First-principles data

Sn2Sb2Te5 in P-3m1 / DFT (LDA) / calculated band gap: 0.00 eV
LuNi4P2 in P42/mnm / DFT-r2SCAN / calculated band gap: 0.00 eV [experiment: band gap = 0 eV (a metal, no gap)]
Cd(SH)Cl in P63mc / DFT-HSE06 / calculated band gap: 3.67 eV
Al4C2SeS in I-4 / r2SCANh / calculated band gap: 2.41 eV
Ba6NiCu in P-31c / DFT-r2SCAN / calculated band gap: 0.00 eV
copper zinc silicon selenide in Pmn21 / DFT-r2SCAN / calculated band gap: 0.91 eV [experiment: band gap = 2.2 eV (wurtz-stannite, 300 K, indirect)]
KAgO in I4/mmm / an optimally tuned hybrid with spin-orbit coupling / calculated band gap: 3.52 eV
orthorhombic inverse perovskite Ca3SiO in Pnma / DFT-r2SCAN / calculated band gap: 0.33 eV [experiment: band gap = 0.87 eV (powder, diffuse reflectance)]
PbSc16Ge15O56 in R-3m / DFT-r2SCAN / calculated band gap: 3.61 eV
SrSbO3 in P21/c / DFT-HSE06 / calculated band gap: 2.08 eV
Zr3TiO8 in I-42m / DD-r2SCANH with spin-orbit coupling / calculated band gap: 5.64 eV
spinel Y2CdSe4 / DFT-HSE06 / calculated band gap: 1.49 eV